Q: What does DFT-r2SCAN give for YV2Ru2 (I4/mmm)?
A: The interband ε2 (3 eV) is 23 and the interband ε2 (5 eV) is 12.

Q: What does r2SCAN+rVV10 give for EuRb4Br6 (R-3c, no. 167)?
A: The mean Bader basin volume (Rb) is 29.0 Å³, the mean Bader basin volume (Eu) is 20.4 Å³ and the mean Bader basin volume (Br) is 43.5 Å³.

Task: estimate the DFT-r2SCAN result for C13H16O2 (P-1, no. 2).
Answer: r2SCAN gap without the coupling 2.78 eV

Q: What does DFT-r2SCAN give for Y6As3PS2 (C2/m)?
A: The states at the Fermi level per eV per atom of its element (Y 4d) is 0.42, the states at the Fermi level per eV per atom of its element (As 4s) is 0.002, the states at the Fermi level per eV per atom of its element (As 4p) is 0.077, the states at the Fermi level per eV per atom of its element (P 3p) is 0.067 and the states at the Fermi level per eV per atom of its element (S 3p) is 0.056.

Task: estimate the DFT-HSE06 result for AlFeCu2Sr2O7 (Ima2, no. 46).
Answer: sizes of the largest moments within atomic spheres (Fe) 3.75 μB, sizes of the largest moments within atomic spheres (Cu) 0.70 μB and sizes of the largest moments within atomic spheres (O) 0.17 μB

Q: What does DFT-r2SCAN give for Zn3Pt2Y3 (P-62m, no. 189)?
A: The nearest neighbours (Pt–Zn) is 2.83 Å and the nearest neighbours (Y–Pt) is 2.89 Å.

Task: estimate the r2SCAN+U result for Na2CoN4O12 (P21/c, no. 14).
Answer: field gradient Vzz (Co) -2.63 ×10²¹ V/m², field gradient's asymmetry (Co) 0.62, quadrupole coupling size (Co) 26.7 MHz and highest NQR line (Co) 5.49 MHz

Task: estimate the DFT-r2SCAN result for Rb3Cs2F6 (C2/m, no. 12).
Answer: states at the Fermi level per eV per atom of its element (F 2p) 1.70

Task: estimate the DFT-r2SCAN result for CaPmReN4 (P21/m).
Answer: electron density of states mass 1.6 m_e, effective density of conduction states at 300 K 4.9e+19 per cm³, distance to the next conduction band 0.55 eV, hole mass 1.4 m_e, hole density of states mass 3.2 m_e and effective density of valence states at 300 K 1.4e+20 per cm³

Task: estimate the DFT-HSE06 result for RbCe2Br6 (C2/c).
Answer: calculated band gap 0.9 eV

Q: What does DFT-HSE06 give for Tl2CdSnSe4 (I-42m)?
A: The calculated least direct gap is 1.11 eV, the calculated band gap with spin-orbit coupling is 0.89 eV and the calculated least direct gap with spin-orbit coupling is 0.89 eV.
When Tl2CdSnSe4 (I-42m) is measured, the band gap is 1.39 eV (optical).

Task: estimate the DFT-r2SCAN result for Hf3Fe8Ga (R3m).
Answer: site moments (Ga) -0.10 μB